| compound | symmetry | lab value | theory | remark | formation enthalpy [eV atom⁻¹] |
|---|---|---|---|---|---|
| alpha-PbO2-type SnO2 | Pbcn, no. 60 | SnO2 (cassiterite, P42/mnm): formation enthalpy -577.63 kJ/mol (298 K) | PBE | - | -1.59 |
| Pt3Ti2Se10 | P-3m1, no. 164 | - | PBE | doubtful: it includes the strain energy of another functional's geometry | -0.64 |
| Nb3Ta2C5 | R-3m, no. 166 | - | r2SCAN | - | -0.71 |
| Co3LiC | Pm-3m, no. 221 | - | PET-OMat-S (machine-learned potential) | - | 0.04 |
| AlGa2InAs4 | Cm, no. 8 | - | LAK | doubtful: it includes the strain energy of another functional's geometry | -0.44 |
| ZrHfSr2O6 | P4/mmm, no. 123 | - | SevenNet-l3i5+D3(BJ) (machine-learned potential) | - | -3.36 |
| SnNiCuAu | Pmn21, no. 31 | - | MS2 | doubtful: it includes the strain energy of another functional's geometry | -0.07 |
| B1 MgSe | - | formation enthalpy -293 kJ/mol (powder, tabulated experimental enthalpy) | r2SCAN | - | -1.46 |
| Sn4NiHo | Cmmm, no. 65 | - | PBE | - | -0.34 |
| PbTi2SiO6 | P4/mmm | - | MACE-MPA-0 (machine-learned potential) | - | -2.13 |
| BiTaS4 | P-6m2 | - | MACE-MPA-0 (machine-learned potential) | doubtful: it includes the strain energy of another functional's geometry | -0.34 |
| AgCdN | P-6m2 | - | PBEsol | - | 0.56 |